First-principles data

| Crystal | Symmetry | System | lab value | Theory | Remark | Electron affinity [eV] |
|---|---|---|---|---|---|---|
| In3PAs2 (11-20) surface | P3m1 | 8.6 Å film | - | DFT-PBE | - | 4.08 |
| ZnScInO4 (11-20) surface | R3m | 8.5 Å film | - | DFT-PBEsol | - | 3.50 |
| NbOI2 | C2 | sheet, 2 layers | - | DFT (LDA) | - | 4.76 |
| SnGe (10-10) surface | P6_3mc | 7.4 Å film, hydrogen-capped | - | DFT (LDA) | - | 3.85 |
| ZrO2 | C2/m | (100) surface, 12.6 Å film | ZrO2 (phase not stated): electron affinity = 2.5 eV | DFT (LDA) | - | 3.17 |
| HfZrO4 (HZO) | P2_1/m | (010)-oriented surface, 5.4 Å film | - | DFT-HSE06 | - | 2.18 |
| CaBa2B2O6 (100) surface | C2/m | 12.6 Å film | - | DFT-PBEsol | - | 0.98 |
| 2H-aluminium phosphide (10-10) surface | - | 6.7 Å film | - | HSE06@PBE | - | 3.70 |
| Sn2GeSeTe2 (11-20) surface | P3m1 | 4.3 Å film | - | revPBE | - | 3.66 |
| HfSSe | P3m1 | isolated sheet, 1 layer | - | DFT-PBE | - | 4.96 |
| pyrite-type osmium disulfide (001) surface | - | 8.5 Å film | - | DFT (LDA) | - | 4.69 |
| YbMg2Sb2 | P-3m1 | (0001) surface, 14.8 Å film | - | DFT-PBEsol | 4f levels left out | 2.82 |
| tetragonal thallium monoselenide (101) surface | - | 5.4 Å film | - | DFT-r2SCAN | - | 4.45 |
| Sc2S2Se (100) surface | I-4m2 | 5.7 Å film | - | DFT-r2SCAN | - | 5.05 |
| Rh2S3 | - | (0001) film, about 8 Å thick, with Al for the outermost Rh | - | HSE06@PBE | - | 4.97 |
| KLiAu2S2 | Amm2 | (010) surface, 11.7 Å film | - | DFT-PBE | doubtful: the cells may differ in a second way, such as a distortion that only some of them made, so their differences needn't come from the stated change | 2.64 |
| sphalerite (zinc(II) sulfide) | - | (110)-oriented surface, 9.5 Å film | electron affinity = 3.8 eV ((110) face, photoemission ionisation energy minus band gap) | DFT-PBEsol | - | 3.63 |
| t-hafnium dioxide (100) surface | - | 7.1 Å film | HfO2 (phase not stated): electron affinity = 2.7 eV | DFT-r2SCAN | - | 1.78 |
| GeSiO4 (001) surface | P2_1/c | 9.4 Å film | - | DFT-PBEsol | - | 4.71 |
| SrFe2As2 | I4/mmm | (101) surface, 3.8 Å film | - | DFT-r2SCAN | doubtful | 4.25 |
| HfSTe | - | isolated sheet, under +2% of biaxial strain in its plane | - | DFT-PBE | - | 4.59 |
| MoSeTe | P6_3mc | isolated sheet, 3 layers | - | r2SCAN+rVV10 | doubtful | 5.69 |
| CrSBr (chromium sulfur bromide) | Pmmn | isolated sheet, 2 layers | - | DFT (LDA) | - | 5.75 |
| NaZnSb | - | (100) film, about 9 Å thick, with Mg for the outermost Zn | - | HSEsol | - | 2.98 |